Calculated properties

| crystal | symmetry | case | method | remark | result | experimental value |
|---|---|---|---|---|---|---|
| Sc2GaN3 | Cm | on the lattice of In2GaN3 | GGA-PBEsol | - | mean electron effective mass 0.40 m_e | - |
| ordered W0.5Mo0.5O3 | Imma | +1.5% biaxial strain in the (001) plane | r²SCAN | doubtful | energy relative to the unstrained cell 8.175 meV/atom | - |
| wurtzite AlN | - | +1.5% biaxial strain in the (0001) plane, other dimensions held | AM05 | - | energy relative to the unstrained cell 7.224 meV/atom; mean in-plane stress, positive in tension 7.195 GPa | - |
| rutile-type ZrO2 | P42/mnm | - | PBE0@PBE | - | computed smallest direct gap 6.381 eV | ZrO2 (monoclinic, P21/c): smallest direct gap = 5.3 eV (electron energy loss spectroscopy) |
| RhCo | R-3m | - | MACE-MPA-0 (machine-learned potential) | - | formation energy 0.08 eV/atom | - |
| InGaAl2N4 | P-42m | at 5 GPa | GW (G0W0 from PBEsol) | - | computed smallest direct gap 2.914 eV | - |
| NiO | - | sheet, -2% biaxial strain in its plane | GGA-PBE | without LO-TO splitting | highest zone-center phonon frequency 541 cm-1 | - |
| rutile MnO2 | - | +2% uniaxial strain along [001] | GGA-PBEsol | doubtful | energy relative to the unstrained cell 3.786 meV/atom | - |